Calculated properties

With revTPSS, we obtain for Hf1 N4 Ti2 Zr1 [P3m1] a volume per atom of 10.7 Å^3/atom.
With PBEsol, we obtain for monoclinic AlNbO4 [C2/m] (-1.5% uniaxial strain along [010]) a computed smallest valence-to-conduction band gap at the same k-point of 3.874 eV.
Calculations on Ag1 Co1 Ir1 Ni1 [Pmm2] (-0.5% uniaxial strain parallel to [010]) with LDA yield a net magnetization of 0.63 Bohr magnetons per atom.
Calculations on Ga2Sb2Te5Se [Cm] with r2SCAN+D4+SOC yield a directional harmonic mean hole mass ⟨1/mh*⟩⁻¹ of 0.485 mₑ.
Calculations on ordered Hg0.6Zn0.4S [Imm2] with Stillinger-Weber (force field) yield a K0 of 73 GPa.
With PBEsol on HSE06 bands with spin–orbit coupling, we obtain for CdSiN2 [I-42d] (-1.5% biaxial strain in the (001) plane) a one-third of the trace of the electron mobility tensor at room temperature of 250.1 cm2/V·s, an electron mobility (strain-plane average, 300 K) of 269.2 cm2/V·s, an electron mobility μe normal to the strain plane at room temperature of 211.8 cm2/V·s, a p-type carrier mobility at room temperature (orientational average) of 40.86 cm2/V·s, a μp (∥ strained plane, avg., 300 K) of 45.03 cm2/V·s and a μh (300 K, perpendicular to the strained plane) of 32.52 cm2/V·s.
Calculations on Pt3ZrS5Te3 [P3m1] with r2SCAN+D3(BJ) yield a formation energy per atom of -0.67 eV/atom.
With vdW-DF-cx, we obtain for Ga2AlN2Sb [P3m1] a volume per atom of 15.9 Å^3/atom.
With PBEsol, we obtain for Nb1 Ru5 [P-62m] an elastic constant C33 of 601.5 GPa, an elastic constant C44 of 165.8 GPa, a VRH Poisson's ratio of 0.271, a vL (polycrystal) of 6.682 km s⁻¹, a polycrystalline transverse sound velocity of 3.745 km s⁻¹ and an elastic-constant Debye temperature TD of 515.1 K.
With PBEsol, we obtain for In2AlPAs2 [P3m1] a directional harmonic mean hole mass ⟨1/mh*⟩⁻¹ of 0.106 mₑ, a modulus of rigidity (Hill average) of 32.22 GPa, a Hill-averaged Young's modulus of 82.81 GPa, an elastic constant C11 of 113.4 GPa and an elastic constant C12 of 42.64 GPa.
With LDA, we obtain for Cl4 Cs2 Yb1 [I4/mmm] (under biaxial strain of +1.5% in the (001) plane) a lowest zone-centre optic mode frequency (negative when imaginary) of 36.49 cm-1.
With PBEsol, we obtain for Mg3ZnSn2O8 [R-3m] a K0 of 154 GPa.
Calculations on HfTiGe2 [P2/m] with PBEsol (remark: without LO-TO splitting) yield a highest optical phonon frequency at Γ of 273 cm-1.
Calculations on Cu1 Ge1 P2 [I-42d] (under biaxial strain of +2% in the (001) plane) with TASK yield a DOS within ~0.2 eV of EF of 0.486 states/eV per atom.
Calculations on BiNbO4 [C2/c] with SevenNet-0 (machine-learned potential) yield a volume per atom of 13.8 Å^3/atom. In experiments on BiNbO4 (P-1), the volume is 13.55 Å³/atom (diffraction).
With PET-MAD-S 1.6 (machine-learned potential), we obtain for As2 Ga3 In2 Sb3 [Imm2] (remark: without LO-TO splitting) a highest optical phonon frequency at Γ of 237 cm-1.
With optB88-vdW, we obtain for Ga2 Mg1 Sr1 Zn1 [I-4m2] a DOS within ~0.2 eV of EF of 0.425 states/eV per atom, a modulus of rigidity (Hill average) of 32.92 GPa, a Hill-averaged Young's modulus of 80.74 GPa, an elastic constant C11 of 89.18 GPa, an elastic constant C12 of 23.87 GPa and an elastic constant C13 of 32.70 GPa.
Calculations on Mg3ZnS2Se2 [C2] with PBEsol yield a formation energy per atom of -1.16 eV/atom.
Calculations on ordered SnSe0.75Te0.25 [R-3m] (under biaxial strain of +0.75% in the (0001) plane) with r²SCAN yield a lowest zone-centre optic mode frequency (negative when imaginary) of -61.57 cm-1.
With PBEsol, we obtain for H1 S1 Y1 [P6_3/mmc] a volume per atom of 14.6 Å^3/atom.
Calculations on D019 Fe3Ga [P6_3/mmc] (under biaxial strain of -1.6% in the (10-10) plane) with PBEsol (remark: without LO-TO splitting) yield a highest optical phonon frequency at Γ of 321 cm-1.
With r²SCAN, we obtain for Ag4 Al2 Gd5 Y1 [I4/mmm] a formation energy per atom of -0.32 eV/atom.
With PBEsol, we obtain for Ba1 Hf2 O6 Sr1 [R3] a volume per atom of 15.1 Å^3/atom.
Calculations on Ge1 N4 Sn1 Zn2 [I-4] with LDA yield a CBM effective mass of 0.14 mₑ.